LDA predicts that AlAuIrZr (F$\bar{4}$3m, No. 216) has an atomic volume of 16.5 Å³/atom.
Experimentally, unstrained CuInSe2 (I-42d) has a volume of 24.30 Å³/atom (293 K, diffraction). LDA gives chalcopyrite CuInSe2 (I-42d) (+2.4% biaxial strain in the (110) plane) an atomic volume of 24.3 Å³/atom.
r2SCAN gives Pb4MgSe5 (R-3m) an atomic volume of 27.7 Å³/atom.
r2SCAN gives SrAg2Zn2 (I4/mmm) an atomic volume of 21.6 Å³/atom.
SevenNet-0 (machine-learned potential) gives Cu$_2$NiSe$_4$Si (Fmm2, No. 42) an atomic volume of 20.7 Å³/atom.
HSE06 predicts that CuInZr$_6$ (Pm$\bar{3}$, No. 200) has an atomic volume of 21.3 Å³/atom.
PET-OMat-S (machine-learned potential) gives Si$_2$TaTi (Pmc2$_1$, No. 26) an atomic volume of 15.1 Å³/atom.
r2SCAN+rVV10 predicts that AuInNi$_2$Sn$_2$ (P$\bar{4}$m2, No. 115) has an atomic volume of 18.5 Å³/atom.
r2SCAN predicts that B$_3$CV$_6$ (Amm2, No. 38) has an atomic volume of 9.6 Å³/atom.
r2SCAN predicts that AgBaBiSr (F$\bar{4}$3m, No. 216) (biaxially strained by +1.5% in the (111) plane) has an atomic volume of 35.6 Å³/atom.
MACE-MPA-0 (machine-learned potential) predicts that IrNiPtV (Pmmm, No. 47) has an atomic volume of 13.5 Å³/atom.
r2SCAN predicts that SSr$_3$Te$_2$ (C2/m, No. 12) has an atomic volume of 34.1 Å³/atom.
HSE06 gives Cu2SiO4 (I-42d) an atomic volume of 11.3 Å³/atom.
LDA predicts that Br$_2$CdCl$_2$K$_2$ (C2/m, No. 12) (biaxially strained by -2.25% in the (001) plane) has an atomic volume of 27.4 Å³/atom.
EAM (force field) predicts that Ag2Al (P-62m) has an atomic volume of 17.2 Å³/atom.
PBEsol gives IrNi$_5$ (Cmmm, No. 65) an atomic volume of 11.1 Å³/atom.
r2SCAN gives LiSe$_3$Ta (R3c, No. 161) an atomic volume of 22.1 Å³/atom.
PBEsol predicts that Mo$_3$Nb$_2$Ta (P4/mmm, No. 123) has an atomic volume of 16.3 Å³/atom.
r2SCAN+D3(BJ)-ATM predicts that Ba$_2$BiNbO$_6$ (R$\bar{3}$, No. 148) (biaxially strained by -1% in the (0001) plane) has an atomic volume of 15.5 Å³/atom.
r2SCAN predicts that AsCu$_4$ (I4/m, No. 87) (+2.4% uniaxial deformation along [110]) has an atomic volume of 12.6 Å³/atom.
PBEsol predicts that As$_3$Ga$_2$In$_4$N$_3$ (P3m1, No. 156) has an atomic volume of 19.6 Å³/atom.
EAM (force field) predicts that AuPd (I4$_1$/amd, No. 141) has an atomic volume of 15.8 Å³/atom.
rev-vdW-DF2 predicts that AuRhS2 (R-3m) has an atomic volume of 19.0 Å³/atom.
PET-OMat-S (machine-learned potential) gives BiO$_6$SbSr (P312, No. 149) (-3% uniaxial deformation along [11$\bar{2}$0]) an atomic volume of 15.8 Å³/atom.